Computed values

1. MnCd4In8Sn3As16 in I-4m2: r²SCAN+rVV10 mean atomic volume 27.6 Å^3/atom
2. K2TeS3 in Pnma: r²SCAN+rVV10 mean atomic volume 28.2 Å^3/atom [measured: K2TeS3 (P21/c): volume 31.75 Å³/atom (293 K, diffraction)]
3. CuGa3As2Te2 in P-4m2, tetragonal: HSE06 mean atomic volume 25.2 Å^3/atom
4. SrRu in Pm-3m, no spin: r2SCAN mean atomic volume 22.8 Å^3/atom
5. MgSn2O5 in Cmcm: HSE06 mean atomic volume 12.9 Å^3/atom
6. MnCo5Al4 in R-3m, rhombohedral: r2SCAN mean atomic volume 11.4 Å^3/atom
7. Cd2OTe in I-42d, tetragonal: HSEsol mean atomic volume 23.0 Å^3/atom
8. Na2CdSnS4 in Pmn21, orthorhombic: r2SCAN mean atomic volume 26.9 Å^3/atom